First-principles data

Formula	Symmetry	experimental value	Theory	Volume [Å³/atom]
MnLiSe₂	Pbcn	-	DFT (r2SCAN)	18
CoEr₆Br₁₀	P-1	-	r2SCAN+rVV10	29
CoSbO₆P	Fddd	-	r2SCAN+U+rVV10	11
Mo3S7	P-1	-	r2SCAN+rVV10	19
Ta₃InN₆	R3	-	DFT (r2SCAN)	12
RuCo₂Sb₄	P2₁/c	-	r2SCAN+rVV10	19
Mg3Ga2O6	Pmma	-	DFT (r2SCAN)	10
CeMnFeB6	Pbam	-	DFT (r2SCAN)	9
Al₃AgO₅	P-1	-	DFT (r2SCAN)	10
Fe₃Sb	P6₃/mmc	-	DFT (r2SCAN)	14
RuGaO₄	Cmmm	-	DFT (r2SCAN)	10
AuSrSF	Cmme	-	DFT (r2SCAN)	20
Zn₄VTi	F-43m	-	DFT (r2SCAN)	14
Fe₃Zn₁₀P₁₁S₃₆	P1	-	r2SCAN+rVV10	20
FeIn2SiSe6	P21212	-	r2SCAN+rVV10	27
V₃SrNSe₄	C2/m	-	DFT (r2SCAN)	20
FeMn₃Te₆	P-31c	-	DFT (r2SCAN)	26
CuZr2MoN4	Cmc21	-	DFT (r2SCAN)	11
CrRuTe3	Pmn21	-	r2SCAN+rVV10	23
SnLa₃	Cmcm	SnLa3 (Pm-3m): volume = 33.65 Å³/atom (diffraction)	DFT (r2SCAN)	32
Pb₄Sr₁₂Po₃Te₁₃	R-3m	-	r2SCAN+rVV10	37
WBi₂O₆	Aea2	WBi2O6 (Pca21): volume = 13.53 Å³/atom (296 K, diffraction)	hybrid DFT (HSE06)	14
α-quartz SiO₂	-	volume = 12.58 Å³/atom (diffraction)	r2SCAN+U	13
B8 MnO	-	MnO (Fm-3m): volume = 11.02 Å³/atom (diffraction)	r2SCAN+rVV10	11
BiIn3Te6	Pnma	-	r2SCAN+rVV10	36
PdRuFe₂P₄	P6₃/mmc	-	r2SCAN+rVV10	13
CuGa2RhS5	Cm	-	r2SCAN+rVV10	19
Al₁₁Ag₃O₁₈	C2/m	-	DFT (r2SCAN)	10
Cd₃Pr₂Sb₄	Pc	-	r2SCAN+rVV10	31
Hg₃BiSeS₃Br	Pm	-	r2SCAN+rVV10	28
CaSeO₄	Cmcm	-	DFT (r2SCAN)	15
VFe₄Se₅	P4/n	-	r2SCAN+rVV10	21